Computed values

According to vdW-DF, Cd4ZnSe2Te3 (space group R3m) has a volume of 33.5 Å³ per atom.
At the DFT-LDA level, palmierite-type Ba$_3$V$_2$O$_8$ (under 4 GPa) shows a volume of 14.4 Å³ per atom. Experiment gives Ba3V2O8 (R-3m) at ambient pressure a volume of 15.79 Å³/atom (diffraction).
At the GGA-PBEsol level, Rb$_2$AsI$_5$ (space group I4mm) shows a volume of 44.4 Å³ per atom.
According to HSE, YGeS (space group P4/nmm) has a volume of 20.8 Å³ per atom.
According to HSE, A15 Cr$_3$Si (-2.4% (110) biaxial strain) has a volume of 10.7 Å³ per atom. As measured, unstrained Cr3Si (Pm-3n) has a volume of 11.81 Å³/atom (diffraction).
According to DFT-LDA, Rb$_3$SbTe$_3$ (space group R3m) has a volume of 38.5 Å³ per atom.
According to TM, SrBe2PAs (space group I4mm) has a volume of 17.2 Å³ per atom.
According to vdW-DF2, Ag$_2$NiGeS$_4$ (space group I$\bar{4}$) has a volume of 23.8 Å³ per atom.
According to HSE, NaLaVO$_4$ (space group P4/nmm) (ε_[001] = -1.5%, uniaxial) (remark: not the ground state) has a volume of 12.7 Å³ per atom.
At the r²SCAN level, rock-salt RaSe (space group Fm-3m) shows a volume of 40.1 Å³ per atom.
At the GGA-PBEsol level, YZrO$_2$ (space group P4/mmm) shows a volume of 12.5 Å³ per atom.
According to GGA-PBEsol, Ca$_2$Si$_3$GeO$_{10}$ (space group P$\bar{1}$) has a volume of 10.4 Å³ per atom.
At the MACE-MPA-0 (machine-learned potential) level, ReIr$_3$ (space group P6$_3$/mmc) shows a volume of 14.4 Å³ per atom.
According to MACE-MPA-0 (machine-learned potential), HfNi$_2$B$_2$ (space group Fmmm) has a volume of 10.2 Å³ per atom.
According to GGA-PBEsol, HfZr2SiC4 (space group P3m1) (+1.5% biaxial strain in the (11-20) plane) has a volume of 14.8 Å³ per atom.
At the EAM (force field) level, CuAl (space group Pm$\bar{3}$m) (+1.6% (001) biaxial strain) shows a volume of 11.7 Å³ per atom. Experimentally, unstrained CuAl (C2/m) has a volume of 14.03 Å³/atom (diffraction).
According to r²SCAN, 4H-Ag (space group P6$_3$/mmc) (ε_[11$\bar{2}$0] = -1.2%, uniaxial) has a volume of 17.2 Å³ per atom. In the lab, unstrained Ag (P63/mmc) shows a volume of 18.04 Å³/atom (diffraction).
According to DFT-LDA, Nb$_4$W (space group R$\bar{3}$m) has a volume of 16.8 Å³ per atom.
At the GGA-PBEsol level, Cs2HgI (space group Cmcm) shows a volume of 53.7 Å³ per atom.
At the GGA-PBEsol level, Cs2SiP2 (space group Ibam) shows a volume of 32.0 Å³ per atom. Experimentally, it has a volume of 32.66 Å³/atom (diffraction).
At the MACE-MPA-0 (machine-learned potential) level, Cs$_2$CN$_2$ (space group C2/m) shows a volume of 25.6 Å³ per atom.
At the r²SCAN+D3(BJ) level, ZrTiGeS$_6$ (space group P3m1) shows a volume of 20.4 Å³ per atom.
At the r²SCAN level, Ga4AlN2As3 (space group R3m) shows a volume of 17.9 Å³ per atom.
At the PBEsol+D3(BJ) level, Sr4GeTeI2 (space group P2/m) shows a volume of 34.9 Å³ per atom.